r²SCAN predicts that a platinum-for-copper substitution (site 3 of 4) in rhombohedral Cu3 Ni1 in R3̄m, No. 166 (doped with 4.17% platinum) has a density of electronic states g(E) within roughly 0.4 eV on either side of the Fermi level of 0.614 states/eV per atom.

PET-OMat-S (machine-learned potential) gives triclinic S4 Se1 Sn6 Te3 in P1, No. 1 a G_H of 9.69 GPa, a VRH Young's modulus of 25.62 GPa, a maximum phonon frequency at Γ (simulation cell) of 218.6 1/cm, a formation energy referenced to the C2/m phases of Sn₃Te₂S₂ and Sn₃Se₂S₂ of 2.752 meV per atom, a ν_VRH of 0.322 and a longitudinal wave velocity of the polycrystalline aggregate of 2.677 km/s.

r²SCAN predicts that an orthorhombic Al1 La2 Ru2(100) slab in Immm, No. 71 (4.0 Å thick) has a specific surface energy of 1.03 J m-2.

HISS gives triclinic Cs4 Li1 Ni5 S8 in P1, No. 1 (middle dopant–dopant configuration) a calculated electronic gap between occupied and empty levels of 1.874 eV, a net magnetic moment of the simulation cell (spin only) of 2 μB and a largest atomic spin magnetic moment of 1.007 μB.

GGA-PBEsol predicts that a neutral nitrogen self-interstitial in monoclinic Ga3 In2 N5 in Cm, No. 8 (simulation box of 30 atoms) (remark: doubtful: it relaxed to a cell whose proportions differ from the given one's by over 8%) has a net magnetic moment of the simulation cell (spin only) of 1.038 μB and a largest atomic spin magnetic moment of 0.317 μB.

r²SCAN gives an orthorhombic Co2 S2 Sc7(010) slab in Imm2, No. 44 (6.8 Å thick) a specific surface energy of 1.99 J m-2.

r²SCAN predicts that a tetragonal Cd3 Hg2 S4 Se1(100) slab in I4̄m2, No. 119 (8.3 Å thick) has a specific surface energy of 0.34 J m-2.

B1WC gives cubic Cd1 Cs1 F6 Ni1 Rb1 in F4̄3m, No. 216 (remark: not the ground state) a largest atomic spin magnetic moment of 1.754 μB and a formation energy referenced to the Fm3̄m phases of Rb₂CdNiF₆ and Cs₂CdNiF₆ of 2.172 meV per atom.

HSE06 predicts that a sulfur-for-arsenic substitution in tetragonal Ag1 Al3 As2 Se2 in P4̄m2, No. 115 (substitution level 1/8) has a calculated widest band gap in the vicinity of the Fermi level of 1.732 eV and a calculated electronic gap between occupied and empty levels of 0.000 eV.

OFR2 gives orthorhombic As1 Ir1 La1 P1 Ru1 in C222₁, No. 20 a density of electronic states g(E) within roughly 0.4 eV on either side of the Fermi level of 0.505 states/eV per atom.

GGA-PBEsol predicts that a cadmium-for-aluminum substitution in monoclinic Al1 La1 Ni1 in P2₁/c, No. 14 (substitution level 1/8) has a density of electronic states g(E) within roughly 0.4 eV on either side of the Fermi level of 0.657 states/eV per atom.

HSE06 gives the (10-10) surface of Pd6Sn2Si in P-62m (18.0 Å film) a calculated energy band gap of 0.00 eV.

WC gives rhombohedral Al15 C8 Ge1 O8 in R3̄m, No. 166 a calculated widest band gap in the vicinity of the Fermi level of 0.534 eV and a calculated electronic gap between occupied and empty levels of 0.000 eV.

HSE06 predicts that rhombohedral NdOF in R-3m has a calculated energy band gap of 5.04 eV.

r²SCAN gives the (0001) surface of Ti4Nb3Pt2 in P-3m1 (8.4 Å film) a density of electronic states g(E) within roughly 0.2 eV on either side of the Fermi level of 1.666 states/eV per atom.

MS1 gives an antimony-for-cadmium substitution (site 2 of 2) in tetragonal Cd3 Mg3 Se8 Zn2 in P4̄, No. 81 (substitution level 1/6) (remark: doubtful) a net magnetic moment of the simulation cell (spin only) of 0.185 μB and a largest atomic spin magnetic moment of 0.046 μB.

TASK gives a germanium-for-silicon substitution (4-fold site) in tetragonal Nd1 Rh1 Si3 in I4mm, No. 107 (doped with 16.7% germanium) (remark: doubtful: the cells may be in different spin or electronic states, so their differences needn't come from the stated change) a density of electronic states g(E) within roughly 0.4 eV on either side of the Fermi level of 0.736 states/eV per atom, a spin polarization around the Fermi energy of 64.31 %, a net magnetic moment of the simulation cell (spin only) of 6.832 μB and a largest atomic spin magnetic moment of 3.172 μB.

GGA-PBEsol gives a sodium-for-calcium substitution in rhombohedral Ca3 Li1 O6 Sb1 in R3̄c, No. 167 (substitution level 1/12) a ΔE_sub of 4.77 eV.

MACE-MPA-0 (machine-learned potential) gives trigonal C4 Si1 Ta1 Ti2 in P3m1, No. 156 an elastic constant C44 of 50.31 GPa, a ν_VRH of 0.339, a longitudinal wave velocity of the polycrystalline aggregate of 6.523 km/s, a speed of sound (shear waves, polycrystal) of 3.221 km/s and a Debye temperature derived from elastic moduli of 460.9 K.

r2SCAN+D4 predicts that a chlorine-for-sulfur substitution (site 2 of 3) in hexagonal Ga1 In1 S3 in P6₁, No. 169 (substitution level 1/18) (remark: doubtful: it includes the strain energy of another functional's geometry) has a ΔE_sub of 0.63 eV.

HSE06 predicts that an oxygen-for-sulfur substitution in beta-HgS (doped with 6.25% oxygen) has a calculated widest band gap in the vicinity of the Fermi level of 0.224 eV and a calculated electronic gap between occupied and empty levels of 0.224 eV. Experiment gives HgS (F-43m) an optical gap of 0.54 eV (film, absorption edge from transmission and reflection).

r²SCAN gives a rhombohedral In5 N3 P2(112̄0) slab in R3m, No. 160 (5.6 Å thick) a specific surface energy of 0.84 J m-2.

PET-OMAD-S (machine-learned potential) gives tetragonal Ca1 Ge1 Rh1 Si2 in I4mm, No. 107 a min. optical phonon freq. at Γ (imag. as negative) of 105.2 1/cm.

r²SCAN gives a neutral vacant cadmium site (site 4 of 5) in triclinic Cd5 S1 Te6 Zn2 in P1, No. 1 (vs. pure elements, 28 atoms/cell) a defect formation energy of 2.80 eV.